Computed values

Ag1 Al2 Co1 (space group Fm-3m), neutral Co antisite on the Ag site (Co_Ag), 32-atom cell
functional: DFT (PBEsol)
DOS within ~0.4 eV of EF: 0.574 states/eV per atom

Ba2N (space group R-3m)
functional: DFT (PBEsol)
volume per atom: 34 A^3/atom
observed: volume 35.03 Å³/atom (293 K, diffraction)

Cs1 Te1 (space group Pbam), Ba substituting for Cs (Ba_Cs), 25% Ba
functional: DFT (r2SCAN)
total magnetic moment per cell: 1 μB
largest atomic spin magnetic moment: 0.385 μB

Pd4 Sb4 Ti1 Zr2 (space group I-42m)
functional: PBEsol+DMFT
largest long-lived d-shell local moment in the paramagnetic state: 0.014 μB
maximum equal-time d-shell moment: 1.609 μB

Al5 As4 N1 (space group Cm), neutral missing Al atom (V_Al) (site 5 of 5), 50-atom cell, from the pure elements
functional: DFT (PBEsol)
formation enthalpy: 2.5 eV

Bi1 F6 Rb1 (space group R-3)
functional: DFT-LDA
calculated occupied-unoccupied gap: 3.126 eV

Mg2 N2 Zn1(110) surface (space group I4/mmm), 13.3 Å film
functional: DFT (r2SCAN)
ionization potential (IP): 4.4 eV

RbLiSe (space group P4/nmm), (100) surface, 11.4 Å film
functional: SCAN
conduction band minimum below the vacuum level: 1.5 eV